Calculated properties

## Ge2SiN4 (space group P21/m), +3% biaxial strain in the (001) plane
LDA results
a-axis length: 8.069 angstrom
cell length b: 3.095 angstrom
c lattice constant: 7.784 angstrom
mass per unit volume: 4.566 g/cm3
⟨d_NN⟩: 1.784 angstrom
shortest center-to-vertex distance in the N coordination polyhedron: 1.725 angstrom

## Mg4SiGe (space group R-3m)
PBE results
calculated smallest direct gap: 0.886 eV

## zinc-blende cadmium selenide (space group F-43m)
LAK results
V/N: 30 Å^3/atom
measured: CdSe (P63mc): volume = 28.05 Å³/atom (diffraction)

## titanium dioxide (space group P4_2/nmc), fixed HfO2 cell
PBEsol results
hole conductivity effective mass (directional harmonic mean): 1.331 m₀
measured: unstrained TiO2 (anatase, I41/amd): hole mass = 0.8 m_e (298 K)

## rock-salt zirconium nitride, (001) biaxial strain, ε = -0.75%
AM05 results
V/N: 12 Å^3/atom
measured: unstrained ZrN (Fm-3m): volume = 11.99 Å³/atom (diffraction)

## Nb2VRe (space group P2/m), +1% [010] uniaxial strain
rev-vdW-DF2 results
electronic density of states near the Fermi level (within about 0.2 eV): 0.751 states/eV per atom
mean carrier speed at the Fermi energy: 5.041 10⁵ m/s

## CaPbS2 (space group P4/mmm)
PET-OMAD-S (machine-learned potential) results
formation energy per atom: -1.4 eV/atom

## Hf2ZrTi2N5 (space group Imm2), (001) biaxial strain, ε = +2%
vdW-DF-cx results
V/N: 11 Å^3/atom

## α-NaAlO2 (space group R-3m)
PBE+D3 results
remark: doubtful
hole conductivity effective mass (directional harmonic mean): 1.032 m₀

## V2S3Te (space group P3m1)
r2SCAN results
electronic density of states near the Fermi level (within about 0.4 eV): 0.333 states/eV per atom
near-E_F spin polarization: -31.50 %
largest on-site spin moment: 0.988 Bohr magnetons

## CrBiMoSb3 (space group Pm), -2.4% [100] uniaxial strain
PBEsol results
calculated band gap: 0.0 eV

## double perovskite strontium magnesium tungstate (space group I4/m), -0.8% [001] uniaxial strain
PBE results
E_strain: 0.470 meV/atom
stress along the uniaxial loading direction (positive for tension): -1.488 GPa

## InGa3Te4 (space group P3m1)
PET-MAD-S 1.6+D3(BJ) (machine-learned potential) results
V/N: 31 Å^3/atom

## arsenic telluride (space group C2/m), -0.8% [100] uniaxial strain
PBE+D3(BJ) results
V/N: 27 Å^3/atom
measured: unstrained As2Te3 (C2/m): volume = 28.35 Å³/atom (300 K, diffraction)

## MgNi4S6 (space group R-3)
PET-OMat-S (machine-learned potential) results
B_0: 105 GPa

## ScInGaN3 (space group P-3m1)
PBEsol results
calculated smallest direct gap: 1.073 eV

## In3GaTeSe3 (space group P3m1)
LDA results
remark: doubtful: it includes the strain energy of another functional's geometry
formation energy per atom: -0.4 eV/atom

## NaAuC2N2 (space group R-3), (0001) biaxial strain, ε = +1%
r2SCAN results
a-axis length: 6.541 angstrom
c lattice constant: 25.44 angstrom
mass per unit volume: 4.312 g/cm3
⟨d_NN⟩: 1.525 angstrom
shortest center-to-vertex distance in the C coordination polyhedron: 1.168 angstrom
first-shell C bond distance (max.): 1.168 angstrom

## HgZn3S3Se (space group P3m1)
PET-OMat-S+D3(BJ) (machine-learned potential) results
single-crystal elastic constant C44: 23.87 GPa

## PbSnSTe (space group C2/m), -1% uniaxial strain along [010]
PBE results
a-axis length: 14.59 angstrom
cell length b: 4.347 angstrom
c lattice constant: 7.632 angstrom
mass per unit volume: 6.776 g/cm3
⟨d_NN⟩: 3.016 angstrom
shortest center-to-vertex distance in the Sn coordination polyhedron: 2.912 angstrom

## rubidium hydrogen sulfate (space group P2_1/c), fixed CsHSO4 cell
HSE06@PBE results
calculated smallest direct gap: 7.123 eV

## ZrTiSi2 (space group Pmmn), at 12 GPa
r2SCAN+rVV10 results
electronic density of states near the Fermi level (within about 0.2 eV): 0.334 states/eV per atom

## Mn3Cu3ZnAl5 (space group P4mm), -0.8% uniaxial strain along [100]
PBEsol results
c lattice constant: 19.95 angstrom
mass per unit volume: 6.063 g/cm3
⟨d_NN⟩: 2.555 angstrom
shortest center-to-vertex distance in the Mn coordination polyhedron: 2.543 angstrom
first-shell Mn bond distance (max.): 2.772 angstrom
mean transverse normal strain: 0.319 %

## TiSiC2 (space group P3m1), P = 3 GPa
LDA results
calculated smallest direct gap: 1.287 eV

## Ti3Co3Ge2Si (space group P-6), +4.5% shear strain between [11-20] and [1-100]
RPBE results
electronic density of states near the Fermi level (within about 0.2 eV): 0.753 states/eV per atom

## LaYNb2O8 (space group P2), (100) biaxial strain, ε = +0.75%
PET-OMat-S (machine-learned potential) results
E_strain: 1.023 meV/atom
average in-plane stress (σ_xx + σ_yy)/2 (tensile > 0): 1.634 GPa

## HfZr4CN4 (space group R-3m), +4.5% uniaxial strain along [0001]
LDA results
mean transverse normal strain: -1.204 %

## MgMn4O8 (space group R-3m), spins ferromagnetic
r2SCAN results
remark: doubtful: it includes the strain energy of another functional's geometry
formation energy per atom: -2.1 eV/atom

## AlGa3P4 (space group R3m)
GFN1-xTB (tight binding) results
V/N: 22 Å^3/atom

## AlTaO4 (space group Pbcn), -3% biaxial strain in the (100) plane, other dimensions held
PBE results
remark: doubtful: the k-points may have missed a band edge, or a crossing of bands
hole conductivity effective mass (directional harmonic mean): 1.454 m₀

## sodium (space group Im-3m)
PBE results
electronic density of states near the Fermi level (within about 0.2 eV): 0.457 states/eV per atom
mean carrier speed at the Fermi energy: 10.87 10⁵ m/s
intraband plasma frequency ω_p (isotropic average): 5.952 eV
orientationally averaged ρλ figure of merit: 14.29 10⁻¹⁶ Ω m²
measured: plasma energy = 5.91 eV (from optical plasma edge, core polarisation neglected)

## scheelite-type strontium tungstate, (001) biaxial strain, ε = -1.5%
r2SCAN results
electron effective mass m*: 3.21 m₀